First-principles data

Cs2BiVO6 (P21/m) was studied in DFT (r2SCAN), where its formation energy equals -1.93 eV atom⁻¹.
Within DFT (r2SCAN), Li₈O₆Ta (P1̄) is found to have a maximum local moment m_max of 0.37 μB, a magnetisation μ0M of 0.00 T and a min(E_non-FM) − EFM of -8 meV per magnetic atom.
GaNbO₄ (gallium orthoniobate) (I4₁md) was studied in DFT (PBEsol), where its V/N equals 10.9 A^3/atom. In the lab, GaNbO4 (C2) shows a volume of 12.59 Å³/atom (diffraction).
Within DFT (r2SCAN), the (010) face of Cu₂SSe₃SiZn (Cm) is found to have an E_surf of 0.55 J/m^2.